DFT results

PET-OMat-S (machine-learned potential) gives orthorhombic Co2PtNi (Cmmm) (remark: without LO-TO splitting) a highest-frequency Γ mode without LO–TO splitting of 258 cm⁻¹.

GGA-PBE gives monoclinic ordered Sc0.5In0.25Al0.25N (C2/m) (ε_[100] = +1.6%, uniaxial) (remark: without LO-TO splitting) a highest-frequency Γ mode without LO–TO splitting of 632 cm⁻¹.

SevenNet-0 (machine-learned potential) predicts that monoclinic ordered In0.5Al1.5O3 (Cm) (remark: without LO-TO splitting) has a highest-frequency Γ mode without LO–TO splitting of 775 cm⁻¹.

PET-OMAD-S (machine-learned potential) predicts that monoclinic ordered W0.5Mo0.5O3 (P21) (remark: without LO-TO splitting) has a highest-frequency Γ mode without LO–TO splitting of 1003 cm⁻¹.

PET-MAD-S 1.6 (machine-learned potential) gives monoclinic In4GaBN6 (Cm) (remark: without LO-TO splitting) a highest-frequency Γ mode without LO–TO splitting of 764 cm⁻¹.

GGA-PBEsol gives Ba2STe (R-3m) (+1.5% biaxial strain in the (0001) plane, other dimensions held) (remark: without LO-TO splitting) a highest-frequency Γ mode without LO–TO splitting of 162 cm⁻¹.

GGA-PBEsol gives orthorhombic ordered Si0.5Ge0.5 (Ama2) (ε_[100] = +1.6%, uniaxial) (remark: without LO-TO splitting) a highest-frequency Γ mode without LO–TO splitting of 463 cm⁻¹. In experiments on Si0.5Ge0.5 (diamond-type random alloy, Fd-3m), the highest zone-centre phonon is 490 cm⁻¹ (film, 300 K, Raman scattering).

MACE-MPA-0 (machine-learned potential) predicts that monoclinic Pt2PdNiSi4 (Pm) (remark: without LO-TO splitting) has a highest-frequency Γ mode without LO–TO splitting of 392 cm⁻¹.

GGA-PBEsol predicts that a nanosheet of ordered W0.5Mo0.5Se2 (remark: without LO-TO splitting) has a highest-frequency Γ mode without LO–TO splitting of 337 cm⁻¹.

PET-OMat-S (machine-learned potential) predicts that trigonal Sc4InBAs6 (P3m1) (remark: without LO-TO splitting) has a highest-frequency Γ mode without LO–TO splitting of 534 cm⁻¹.

PBE+D3(BJ) gives zinc-blende CdTe (F-43m) (-2.4% biaxial strain in the (001) plane) (remark: without LO-TO splitting) a highest-frequency Γ mode without LO–TO splitting of 154 cm⁻¹. As measured, unstrained CdTe (F-43m) has a highest zone-centre phonon of 141 cm⁻¹ (Raman scattering).

PET-MAD-S 1.6+D3(BJ) (machine-learned potential) predicts that orthorhombic Al3PAsSb (Imm2) (remark: without LO-TO splitting) has a highest-frequency Γ mode without LO–TO splitting of 408 cm⁻¹.

PBE+D3(BJ) predicts that chalcopyrite silver aluminium selenide (biaxially strained by +1.5% in the (110) plane) (remark: without LO-TO splitting) has a highest-frequency Γ mode without LO–TO splitting of 356 cm⁻¹.

GGA-PBEsol predicts that L10 VIr (P4/mmm) ((001) in-plane biaxial strain of +1.5%, no out-of-plane cell relaxation) (remark: without LO-TO splitting) has a highest-frequency Γ mode without LO–TO splitting of 228 cm⁻¹.

GGA-PBEsol gives alpha-cristobalite silicon dioxide (P41212) (+2.4% [100] uniaxial strain, lateral dimensions fixed) (remark: without LO-TO splitting) a highest-frequency Γ mode without LO–TO splitting of 1195 cm⁻¹. When unstrained SiO2 (P41212) is measured, the highest zone-centre phonon is 1196 cm⁻¹ (powder, infrared spectroscopy).

GFN1-xTB (tight binding) gives GaP (gallium(III) phosphide) (remark: without LO-TO splitting) a highest-frequency Γ mode without LO–TO splitting of 300 cm⁻¹. Experiment gives it a highest zone-centre phonon of 367 cm⁻¹ (zinc blende, Raman spectroscopy).